AuPd2SnBi (space group P3m1, no. 156) by WC → volume 22.5 Å³/atom
Co2FeNiS6 (space group R3, no. 146), uniaxially strained by +0.75% along [0001] by PBEsol → volume 13.6 Å³/atom
Zr4N2SbS (space group P-6m2, no. 187) by SevenNet-l3i5 (machine-learned potential) (remark: doubtful: it relaxed to a cell whose proportions differ from the given one's by over 8%) → volume 16.3 Å³/atom
C20H8N2S4 (space group P2_1, no. 4), under 4.5 GPa pressure by HSE06+D3(BJ) → volume 9.8 Å³/atom; vs experimental value: C20H8N2S4 (P21) at ambient pressure: volume = 12.16 Å³/atom (298 K, diffraction)
Rb5AgO2S (space group P4/mmm, no. 123) by r2SCAN-L → volume 31.5 Å³/atom
TaV5Nb (space group P-1, no. 2) by PBEsol → volume 14.4 Å³/atom
AuAsO2 (space group C2/m) by SevenNet-l3i5 (machine-learned potential) → volume 15.4 Å³/atom
TaPtGe (space group P21/m) by r2SCAN+SOC → volume 16.2 Å³/atom